First-principles data

Within r2SCAN meta-GGA, Nb2Au [I4/mcm] is found to have a volume per atom of 18 Å³ per atom. Within SCAN0, NiAs-type MgS is found to have a volume per atom of 17 Å³ per atom. Measurements on MgS (Fm-3m) find a volume of 17.61 Å³/atom (diffraction). Within r2SCAN meta-GGA, orthorhombic RhAgCu2 [Pmm2] is found to have a volume per atom of 14 Å³ per atom. Within r2SCAN+D3(BJ), KOsOBr4 [C2/m] (-2.4% uniaxial strain along [001]) is found to have a volume per atom of 25 Å³ per atom. α-N [Pa-3] (-2.4% uniaxial strain along [110]) was studied in rev-vdW-DF2, where its volume per atom equals 21 Å³ per atom. Within HSE12, tetragonal FeGa5 [I4/mcm] (remark: doubtful) is found to have a volume per atom of 17 Å³ per atom. Within PET-OMat-S (machine-learned potential), triclinic AlPS2Se2 [P1] is found to have a volume per atom of 26 Å³ per atom. Within r2SCAN meta-GGA, hexagonal MgYPd [P6_3/mmc] is found to have a volume per atom of 22 Å³ per atom. orthorhombic Tl2SbBi [Ima2] was studied in PET-OMat-S (machine-learned potential), where its volume per atom equals 41 Å³ per atom. Within DFT (PBEsol), tetragonal Au8Li [I4/mmm] is found to have a volume per atom of 17 Å³ per atom. Within DFT (PBEsol), orthorhombic RhSbS [Pmn2_1] (uniaxially strained by -0.75% along [100]) is found to have a volume per atom of 19 Å³ per atom. Within SevenNet-l3i5 (machine-learned potential), monoclinic Ca2CuF8 [C2/m] ((010)-plane biaxial strain: +3%) is found to have a volume per atom of 14 Å³ per atom. Within HSE06 hybrid DFT, Pt4Cu3 [I4/mmm] is found to have a volume per atom of 14 Å³ per atom. Within SevenNet-l3i5 (machine-learned potential), orthorhombic Ba4GeTeIBr [Imma] (Imma-ordered, unlike-pair fraction 50%) is found to have a volume per atom of 44 Å³ per atom. Within r2SCAN meta-GGA, trigonal Cu4Ag3Sn3 [P3m1] is found to have a volume per atom of 19 Å³ per atom. MgLa2TiO6 [R-3] was studied in HSE06 hybrid DFT, where its volume per atom equals 12 Å³ per atom. Experiment gives MgLa2TiO6 (P21/c) a volume of 12.10 Å³/atom (diffraction). rhombohedral In6GaN7 [R3] was studied in r2SCAN meta-GGA, where its volume per atom equals 15 Å³ per atom. MoPt [Pmma] (+3% biaxial strain in the (001) plane) was studied in r2SCAN meta-GGA, where its volume per atom equals 16 Å³ per atom. rhombohedral C [R-3m] (uniaxially strained by -0.5% along [0001]) was studied in r2SCAN+rVV10, where its volume per atom equals 9 Å³ per atom. Experimentally, unstrained C (Fd-3m) has a volume of 5.67 Å³/atom (293 K, diffraction). Within DFT-LDA, B4N3P [Amm2] is found to have a volume per atom of 7 Å³ per atom. tetragonal CuAl3P2Te2 [P-4m2] was studied in r2SCAN meta-GGA, where its volume per atom equals 24 Å³ per atom. tetragonal Ag2CdSiSe4 [I-42m] was studied in WC, where its volume per atom equals 25 Å³ per atom. hexagonal HfFe6Ge6 [P6/mmm] ((10-10)-plane biaxial strain: -2.4%) was studied in PET-OMat-S (machine-learned potential), where its volume per atom equals 13 Å³ per atom. As measured, unstrained HfFe6Ge6 (P6/mmm) has a volume of 13.48 Å³/atom (diffraction). Within HSE06 hybrid DFT, V3Fe2 [C2/m] is found to have a volume per atom of 12 Å³ per atom.